Simulation summary

Task: estimate the LAK result for rock-salt RbI [Fm-3m, cubic].
Answer: E_f -1.86 eV atom⁻¹
In experiments on RbI (Fm-3m), the formation enthalpy is -328 kJ/mol (298 K).

Q: What does revPBE give for MnPdGe [P-62m, hexagonal] (moments aligned ferromagnetically)?
A: The magnetic moment per atom is 1.10 μB per atom.
As measured, MnPdGe (P-62m) has a saturation moment per atom of 1.167 μB (powder, 6 K, saturation magnetization).

Q: What does DFT (r2SCAN) give for WTeO6 [P4mm, tetragonal] (remark: doubtful: it includes the strain energy of another functional's geometry)?
A: The E_f is -1.60 eV atom⁻¹.

Task: estimate the DFT (PBE) result for Cs2ClBr [P4mm].
Answer: me* 0.34 m_e